1. Li3Cd (Fm-3m, no. 225), Cd_Li (q = 0) center (next to 8 Li), 32 atoms/cell: GGA-PBEsol average outward displacement of the defect's nearest neighbors -0.017 Å, maximum displacement of a host atom from its unrelaxed position 0.017 Å
2. ordered Ge1.5Si1.5N4 (C2, no. 5), O_N center (site 2 of 4), sublattice concentration 1/16: GGA-PBEsol total magnetic moment per cell 0.999 μB, maximum site-projected spin moment 0.326 μB
3. Ti3C2Ge (P63/mmc, no. 194), Sn_Ge center, doped with 25% tin: GGA-PBEsol density of states within about 0.4 eV of the Fermi energy 0.308 states/eV per atom
4. zinc-blende InBi(110) slab, d_slab = 9.7 Å: GGA-PBE ionization potential 4.2 eV
5. GdN (Fm-3m), (001) surface, 4.9 Å film: GGA-PBEsol E_vac − E_F 2.4 eV
6. rutile HfO2(001) slab, d_slab = 19.4 Å: r²SCAN EA 1.6 eV; vs lab value: HfO2 (phase not stated): electron affinity 2.7 eV
7. InBr (Cmcm, no. 63), sheet, 3-layer-thick film: rev-vdW-DF2 EA 3.3 eV
8. CdZnTe2 (Pmn21), (100) surface, 6.8 Å film: r²SCAN specific surface energy 0.3 J/m^2
9. Y3AlN4 (P-43m, no. 215), V_N (q = 0) center, 32 atoms/cell: mBJ total magnetic moment per cell 0.994 μB, maximum site-projected spin moment 0.053 μB
10. Sr2ZrTiO6(100) slab (I4/m, no. 87), d_slab = 5.7 Å: r²SCAN specific surface energy 1.1 J/m^2
11. Ag2CuAl2 (Immm, no. 71), Cu_Al (q = 0) center, vs. pure elements, 35 atoms/cell: GGA-PBE (remark: doubtful) ΔE_f 0.1 eV
12. InAl2P2As (P3m1), Si substituting for As, 1 in 9: GGA-PBE (remark: doubtful) total magnetic moment per cell 0.328 μB, maximum site-projected spin moment 0.028 μB
13. In2CS(11-20) slab (P3m1, no. 156), d_slab = 7.6 Å: GGA-PBEsol EA 4.5 eV
14. InGaN2 (Cm): GFN1-xTB (tight binding) V/N 15 A^3/atom
15. Nb2GeSe (Imm2, no. 44): PBE+SOC average electron speed at the Fermi level 2.775 10⁵ m/s
16. Ga3AlIn2N6 (P31m, no. 157): PET-MAD-S 1.6 (machine-learned potential) arithmetic mean of the Voigt and Reuss shear moduli 90.27 GPa, E_VRH 230.7 GPa, C11 302.3 GPa, C12 118.2 GPa, C13 97.40 GPa, C33 327.8 GPa
17. TaWTe2S2, sheet: GGA-PBEsol density of states within about 0.4 eV of the Fermi energy 0.526 states/eV per atom, mixing enthalpy ΔH_mix with respect to TaWS4 and TaWTe4 in the same 2D structure -8.420 meV atom⁻¹
18. ordered Ta0.5Nb0.5Ru3 (P4/mmm, no. 123): GGA-PBEsol density of states within about 0.4 eV of the Fermi energy 1.105 states/eV per atom
19. Au5Ag(110) slab (C2/m, no. 12), d_slab = 10.9 Å: GGA-PBEsol density of states within about 0.2 eV of the Fermi energy 0.303 states/eV per atom
20. 1T-HfSe2, sheet, 3-layer-thick film: LDA+SOC EA 5.3 eV
21. Mo4S6SeTe (Pm, no. 6), Bi_S center (site 5 of 6), sublattice concentration 1/12: DFT-LDA (remark: doubtful: it includes the strain energy of another functional's geometry) substitutional energy 2.6 eV
22. O1-CoO2 (P-3m1, no. 164), sheet, 4-layer-thick film: rev-vdW-DF2 calculated band gap 0.0 eV
23. PbCdTe2O6 (Pm, no. 6): GGA-PBEsol V/N 16 A^3/atom
24. LuFe2 (Fd-3m, no. 227): GGA-PBE density of states within about 0.4 eV of the Fermi energy 0.856 states/eV per atom, near-E_F spin polarization -4.28 %, maximum site-projected spin moment 1.822 μB; vs lab value: ordered moment 1.7 μB (C15 cubic Laves, for Fe, neutron diffraction)